Simulation summary

Compound & Symmetry & Theory & Magnetic moment [μ_B/atom] & measured \\
\hline
Y2Fe5Co12 & R-3m & r2SCAN & 1.73 & - \\
Li$_2$CdPuCl$_8$ & P2/m & r2SCAN+U & 0.33 & - \\
Ba$_2$Ni$_2$CuN$_2$ & Cmce & r2SCAN & 0.00 & - \\
MgNi2-type ZrFe$_2$ & - & r2SCAN & 1.21 & ZrFe2 (Fd-3m): saturation moment per atom = 1.047 μB (4.2 K, saturation magnetization) \\
BiNiNpO$_6$ & P-31c & r2SCAN+U & 0.00 & - \\
Ba2TiIrO6 & Fm-3m & r2SCAN & 0.10 & - \\
Ti$_3$FeCu$_2$Al$_3$ & P-62m & r2SCAN & 0.00 & - \\
BaRh2 & P63/mmc & r2SCAN & 0.00 & - \\
VCrRuGe & F-43m & r2SCAN & 0.25 & - \\
Y$_3$VO$_6$ & Cmc2$_1$ & r2SCAN+U & 0.00 & - \\
molybdenum pentafluoride (MoF$_5$) & C2/c & r2SCAN+U+rVV10 & 0.17 & - \\
Cs$_3$Pu$_2$Cl$_8$ & P-1 & r2SCAN+rVV10 & 0.85 & - \\